First-principles data

Co$_2$ZrTiO$_6$ (R3, rhombohedral); rigid-ion Morse (force field) (remark: without LO-TO splitting); highest Γ-point phonon frequency: 788 1/cm
wurtzite InAs; PET-OMAD-S (machine-learned potential) (remark: without LO-TO splitting); highest Γ-point phonon frequency: 209 1/cm; vs measured: InAs (P63mc): highest zone-centre phonon = 217.2 cm⁻¹ (nanostructure, 78 K, Raman scattering)
ZrS3 (P21/m); PBE+D3(BJ) (remark: without LO-TO splitting); highest Γ-point phonon frequency: 515 1/cm; vs measured: highest zone-centre phonon = 530 cm⁻¹ (298 K, Ag mode, Raman)
MoTiC$_2$ (P$\bar{6}$m2, hexagonal); GGA-PBEsol (remark: without LO-TO splitting); highest Γ-point phonon frequency: 710 1/cm
hexagonal-diamond Ge, external pressure of 4.5 GPa; AM05 (remark: without LO-TO splitting); highest Γ-point phonon frequency: 309 1/cm; vs measured: Ge (4-layer polytype, P63/mmc) at ambient pressure: highest zone-centre phonon = 299 cm⁻¹ (powder, Raman)
YGa$_3$ (Pm$\bar{3}$m, cubic), keeping the ScGa$_3$ lattice; PET-OMAD-S (machine-learned potential) (remark: without LO-TO splitting); highest Γ-point phonon frequency: 253 1/cm
MnPt2Co9 (P-3m1); SevenNet-l3i5 (machine-learned potential) (remark: without LO-TO splitting); highest Γ-point phonon frequency: 275 1/cm
Na$_3$BrI$_2$ (P$\bar{3}$m1, trigonal), +3% equibiaxial strain in (0001); GGA-PBE (remark: without LO-TO splitting); highest Γ-point phonon frequency: 160 1/cm